DFT results

With BEEF-vdW, we obtain for gallium dibromide in P-3m1, No. 164 a bulk elastic modulus of 12 GPa. With hybrid DFT (HSE06), we obtain for YSbO4 in I41/amd a calculated minimum direct energy gap of 4.336 eV and an orientationally averaged effective hole mass (harmonic average) of 1.732 m_e. Calculations on GaB<sub>4</sub>AsSb<sub>4</sub> in Cm, No. 8 with MACE-MPA-0 (machine-learned potential) yield a min. optical phonon freq. at Γ (imag. as negative) of 63.36 cm-1. Calculations on RhLa<sub>2</sub>CaO<sub>6</sub> in R-3, No. 148 ((0001) in-plane biaxial strain of -2.25%) with hybrid DFT (HSE06) yield a max. atomic spin moment m<sub>s</sub> of 0.739 μ_B. With hybrid DFT (HSE06), we obtain for CuIr7 in Fm-3m (-1% biaxial strain in the (001) plane) a calculated E<sub>g</sub> of 0.00 eV. With DFT (r2SCAN), we obtain for Bi<sub>2</sub>ZrTi<sub>3</sub>P<sub>2</sub> in P3m1, No. 156 (cell parameters taken from Hf<sub>3</sub>ZrBi<sub>2</sub>P<sub>2</sub>) a density of states N(E) averaged over approximately E<sub>F</sub> ± 0.2 eV of 0.408 states/eV per atom, a G<sub>VRH</sub> of 51.29 GPa, an isotropic Young's modulus in the Voigt–Reuss–Hill (VRH) scheme of 124.5 GPa, a second-order elastic constant C<sub>11</sub> of 131.0 GPa, a second-order elastic constant C<sub>12</sub> of 42.65 GPa and a second-order elastic constant C<sub>13</sub> of 43.78 GPa. Calculations on Al<sub>8</sub>N<sub>2</sub>P<sub>4</sub>SbAs in Fmm2, No. 42 (+4.5% strain applied along the [001] axis) with hybrid DFT (HSE06) (remark: doubtful) yield a calculated E<sub>g</sub> of 0.27 eV. With hybrid DFT (HSE06), we obtain for an isolated sheet of ScGeBiTe<sub>4</sub> (biaxially strained in plane by +1.5%) a calculated E<sub>g</sub> of 1.19 eV. With hybrid DFT (HSE06), we obtain for Dy2Si2O7 in C2/m a calculated E<sub>g</sub> of 6.01 eV. With rev-vdW-DF2, we obtain for α-germanium selenide ((001) in-plane biaxial strain of +3%) a volume of 24.1 Å³/atom. In the lab, unstrained GeSe (Pnma) shows a volume of 22.91 Å³/atom (diffraction). Calculations on BTe3O3F15 in P63/m (-3% biaxial strain in the (0001) plane) with evGW0@r²SCAN yield a calculated E<sub>g</sub> of 9.66 eV. With PBEsol+SOC, we obtain for AlIrCo in F-43m, No. 216 (collinear up-up-down state) a density of states N(E) averaged over approximately E<sub>F</sub> ± 0.4 eV of 1.091 states/eV per atom, a max. atomic spin moment m<sub>s</sub> of 1.664 μ_B, a maximum absolute m<sub>orb</sub> over all atomic sites of 0.134 μ_B and an E − E(parallel-spin start) of 126.2 meV per Co atom.